Simulation summary

Within r2SCAN meta-GGA, hexagonal intermetallic NaHg (space group P63/mmc, hexagonal) is found to have a density of 6.95 g/cm³, an energy above competing phases of 59 meV/atom, a cohesive energy of 0.98 eV/atom and a states at Fermi level of 0.40 per eV per atom.

tetragonal rubidium osmium oxide (Rb2OsO5) (space group I4mm, tetragonal) was studied in DFT (PBE), where its calculated least direct gap equals 1.50 eV.

CsBrF2 (space group P4/mmm) was studied in r2SCAN meta-GGA, where its volume equals 26.6 Å³/atom.

Within r2SCAN+U, LaCoO3 (space group P-1) is found to have an energy above competing phases of -29 meV/atom.

monoclinic lanthanum manganese tantalum oxide (LaMn2TaO6) (space group P21, monoclinic) was studied in r2SCAN+U, where its largest atomic moment equals 4.18 μB, its magnetisation equals 0.00 T and its lead of parallel spins over the best other order equals -25 meV per magnetic atom.

In the lab, Cs3As7 (Pbca) shows a volume of 36.98 Å³/atom (diffraction). Within r2SCAN+rVV10, triclinic cesium arsenide (Cs3As7) (space group P-1, triclinic) (NM calculation) is found to have a volume of 36.7 Å³/atom.

Within r2SCAN meta-GGA, IrSbS (space group P21/c) (no spin) is found to have a calculated band gap of 0.84 eV.

monoclinic KLaSiS4 (space group P21, monoclinic) was studied in r2SCAN+rVV10, where its volume equals 25.4 Å³/atom.